MACE-MPA-0 (machine-learned potential) gives WC3O8 [C2] (at 16 gigapascals) a volume per atom of 8.6 A^3/atom.
PET-MAD-S 1.6 (machine-learned potential) gives NbW2MoSi8 [P2/m] (+2.25% biaxial strain parallel to (010)) a volume per atom of 14.0 A^3/atom.
rev-vdW-DF2 predicts that FeOCl [P2/c] has a volume per atom of 15.9 A^3/atom. Experimentally, FeOCl (Pmmn) has a volume of 16.47 Å³/atom (diffraction).
PET-MAD-S 1.6 (machine-learned potential) gives Cd4Se3Te [Pmm2] a volume per atom of 30.4 A^3/atom.
r2SCAN gives Al3GaAs4 [P-43m] (-2.25% biaxial strain parallel to (111)) a volume per atom of 22.2 A^3/atom.
SevenNet-0 (machine-learned potential) predicts that CoRhNiAl3 [P3m1] has a volume per atom of 12.5 A^3/atom.
LDA predicts that In2GaAlSb4 [R3m] ([11-20] axis strained uniaxially by -1.5%) has a volume per atom of 30.7 A^3/atom.
PBE+D3(BJ) predicts that Ga4TeSeS2 [P3m1] (-0.8% biaxial strain in the (0001) plane) has a volume per atom of 24.1 A^3/atom.
PBEsol predicts that Co4GeSi3 [R3] (+1% biaxial strain parallel to (0001)) has a volume per atom of 11.1 A^3/atom.
rev-vdW-DF2 gives SbFeO3 [P4mm] a volume per atom of 12.8 A^3/atom.
EAM (force field) predicts that D022 Ni3Ta [I4/mmm] has a volume per atom of 11.9 A^3/atom. As measured, it has a volume of 12.26 Å³/atom (diffraction).
PBEsol gives ZrMo3C2N2 [P-3m1] (+1% biaxial strain parallel to (11-20)) a volume per atom of 10.8 A^3/atom.
MACE-MPA-0+D3(BJ) (machine-learned potential) predicts that InGaAl2Se6 [R3] has a volume per atom of 21.7 A^3/atom.
PET-OMAD-S (machine-learned potential) predicts that PtNiTe2 [R3m] has a volume per atom of 20.9 A^3/atom.
MACE-MPA-0 (machine-learned potential) predicts that Sc2YAlO6 [R3] has a volume per atom of 11.8 A^3/atom.
MACE-MPA-0 (machine-learned potential) predicts that IrCoCu2Al4 [Cmm2] ([010] axis strained uniaxially by +2.25%) has a volume per atom of 13.2 A^3/atom.
bond-order (force field) gives CdZnTe2 [R3m] (at 0.5 gigapascals) a volume per atom of 30.4 A^3/atom.
SCAN predicts that SiGa [I-4m2] has a volume per atom of 16.7 A^3/atom.
PET-OMAD-S (machine-learned potential) gives LaLi [Pm-3m] a volume per atom of 27.9 A^3/atom.
PBEsol predicts that SiGe [R-3m] has a volume per atom of 21.3 A^3/atom.
SCAN gives GaBN2 [P3m1] a volume per atom of 8.8 A^3/atom.
PET-OMat-S+D3(BJ) (machine-learned potential) predicts that CdI2-type MgCl2 has a volume per atom of 22.0 A^3/atom. When it is measured, the volume is 22.68 Å³/atom (diffraction).
PBEsol gives Pt2CoNi2Al5 [C2/m] ([010] axis strained uniaxially by +1.6%) a volume per atom of 12.8 A^3/atom.
PBEsol gives BiSbTe3 [R3m] (at 4 gigapascals) a volume per atom of 29.4 A^3/atom.